orthorhombic AsCo2GaPd2 (space group Amm2, no. 38)
functional: DFT-r2SCAN
net spin moment: 0.00 μ_B/atom

tetragonal AlCuTe4Zn2 (space group I-42m, no. 121)
functional: the RPA on formation and cohesion (on r²SCAN's orbitals)
RPA formation energy: -0.56 eV atom⁻¹
cohesive energy E_coh from ACFDT-RPA: 2.75 eV atom⁻¹

orthorhombic AuGeO5Sc (space group P212121, no. 19)
functional: r²SCAN+rVV10
mass density: 7.27 g/cm^3
energy relative to competing phases: 14 meV atom⁻¹
cohesive energy (E_coh): 5.29 eV atom⁻¹

monoclinic Cl6Cu2Ni (space group C2/m, no. 12)
functional: r²SCAN+U
ΔHf: -0.81 eV atom⁻¹

Fe2Ti3N3 (space group I4/mmm), u: 4.6, double counting: following, bands: r2scan, kelvin: 600
functional: r²SCAN+DMFT at 600 K with U = 4.6 eV, paramagnetic
DMFT spectral gap in the paramagnetic state: 0.0 eV

orthorhombic AlGaO3 (space group Pna21, no. 33)
functional: the RPA on formation and cohesion (on r²SCAN's orbitals)
cohesive energy E_coh from ACFDT-RPA: 5.41 eV atom⁻¹
RPA formation energy: -2.75 eV atom⁻¹

trigonal PtTe4Ti (space group P-3m1, no. 164)
functional: DFT-r2SCAN
ΔHf: -0.62 eV atom⁻¹

tetragonal Co2GaS6Ta (space group I-4m2, no. 119)
functional: r²SCAN+rVV10
ΔHf: -0.77 eV atom⁻¹

monoclinic AsTe (space group P21/c, no. 14)
functional: r²SCAN+rVV10
bulk modulus: 18 GPa

cubic GeNa4O24Ru4Sr4Ti3 (space group P-43m, no. 215)
functional: DFT-HSE06
calculated bandgap energy: 1.07 eV

tetragonal As2MoSr (space group I-42d, no. 122), no spin
functional: r²SCAN+rVV10
calculated bandgap energy: 0.00 eV

monoclinic CoFe2IrY2 (space group C2/m, no. 12)
functional: r²SCAN with spin-orbit coupling in second variation
μ_orb of the most magnetic atom (r2SCAN): 0.077 μB

orthorhombic O6OsTi2 (space group Pmn21, no. 31)
functional: r²SCAN+U
maximum atomic magnetic moment μ_max: 0.80 μB
spontaneous magnetization: 0.00 T
energy of the lowest non-ferromagnetic order relative to the ferromagnetic state: -32 meV per magnetic atom

Zn2PN3 (space group Cc)
functional: DFT-HSE06
calculated bandgap energy: 4.07 eV
measured: Zn2PN3 (Cmc21): band gap = 4.2 eV (powder, N K-edge X-ray emission and absorption spectroscopy)

monoclinic NiSi2Tc(2 0 1) (space group P21, no. 4), no spin
functional: DFT-r2SCAN
surface formation energy: 1.78 J/m2

AlB2-type CrB2 (space group P6/mmm)
functional: DFT-PBEsol
maximum atomic magnetic moment μ_max: 1.02 μB
spontaneous magnetization: 0.00 T
magnitude of the spin polarization at the Fermi level: 0.00 %
energy of the lowest non-ferromagnetic order relative to the ferromagnetic state: -31 meV per magnetic atom
measured: ordered moment = 0.5 μB (hexagonal C32 (AlB2-type), single crystal, for Cr, neutron scattering)

orthorhombic F5InPd (space group C2221, no. 20)
functional: DFT-r2SCAN
ΔHf: -2.19 eV atom⁻¹

cubic BIrMn3 (space group Pm-3m, no. 221)
functional: DFT-r2SCAN
shear elastic modulus: 65 GPa
Young's modulus: 166 GPa

monoclinic LaNbO6Pt (space group P21/c, no. 14)
functional: DFT-HSE06
average volume per atom: 12.8 Å³ per atom

Ni4AlGeO8 (space group R3m)
functional: r²SCAN+U
shear elastic modulus: 91 GPa
Young's modulus: 237 GPa

PtIn2GeS5 (space group P-1)
functional: r²SCAN+rVV10
average volume per atom: 20.9 Å³ per atom

triclinic Mo3NiTe4 (space group P-1, no. 2)
functional: r²SCAN+rVV10
net spin moment: 0.00 μ_B/atom

monoclinic HfO6Si2 (space group C2/c, no. 15)
functional: DFT-HSE06
calculated smallest direct band-gap energy Eg,dir: 7.53 eV

rhombohedral ClRhS (space group R-3m, no. 166)
functional: DFT-r2SCAN
mass density: 4.78 g/cm^3
energy relative to competing phases: -30 meV atom⁻¹
cohesive energy (E_coh): 4.00 eV atom⁻¹

Ga8Si (space group I4/mmm)
functional: DFT-r2SCAN
ΔHf: 0.17 eV atom⁻¹

FePO4 (space group C2221)
functional: DFT-r2SCAN
maximum atomic magnetic moment μ_max: 3.76 μB
spontaneous magnetization: 0.00 T
energy of the lowest non-ferromagnetic order relative to the ferromagnetic state: -25 meV per magnetic atom
measured: FePO4 (Pnma): ordered moment = 4.15 μB (for Fe, at 2 K, by neutron diffraction, on a powder)

BaTmCuFeO5 (space group P4mm), (103) surface
functional: r²SCAN+U
remark: may be polar
surface formation energy: 1.08 J/m2

In2GeSe2 (space group R3m)
functional: DFT-r2SCAN
average volume per atom: 29.2 Å³ per atom

orthorhombic C2Ni2Y (space group Pmc21, no. 26)
functional: DFT-r2SCAN
mass density: 6.12 g/cm^3
energy relative to competing phases: 268 meV atom⁻¹
cohesive energy (E_coh): 5.82 eV atom⁻¹
electronic density of states at the Fermi level N(EF): 0.38 per eV per atom

SrIn2RuO6 (space group P-3m1)
functional: DFT-r2SCAN
calculated bandgap energy: 0.55 eV

monoclinic MnRh3Sb4 (space group Pm, no. 6)
functional: r²SCAN+rVV10
average volume per atom: 19.3 Å³ per atom

tetragonal BaCuNd2O5 (space group P4/mbm, no. 127)
functional: DFT-HSE06
remark: 4f levels left out
calculated bandgap energy: 3.59 eV